{"compound": "LuGeS", "space_group": "P4/nmm", "method": "HISS", "volume [Å³ per atom]": 19.7}
{"compound": "HfSn5Se12", "space_group": "C2", "method": "GGA-PBEsol", "volume [Å³ per atom]": 33.0}
{"compound": "Hf2GaB6", "space_group": "P6/mmm", "method": "TM", "volume [Å³ per atom]": 9.5}
{"compound": "RbCl2", "space_group": "I4/mmm", "method": "PET-OMat-S+D3(BJ) (machine-learned potential)", "volume [Å³ per atom]": 34.1}
{"compound": "K3ClBr2", "space_group": "P-3m1", "method": "GGA-PBEsol", "volume [Å³ per atom]": 33.6}
{"compound": "LaAg", "space_group": "Cmcm", "method": "AM05", "volume [Å³ per atom]": 27.5, "lab value": "LaAg (Pm-3m): volume 26.58 Å³/atom (diffraction)"}
{"compound": "Pt3CuAl2", "space_group": "P3m1", "system": "+1.2% biaxial strain in the (0001) plane", "method": "r2SCAN meta-GGA", "volume [Å³ per atom]": 14.9}
{"compound": "PbRu2O6", "space_group": "P-31m", "method": "GGA-PBEsol", "volume [Å³ per atom]": 13.2}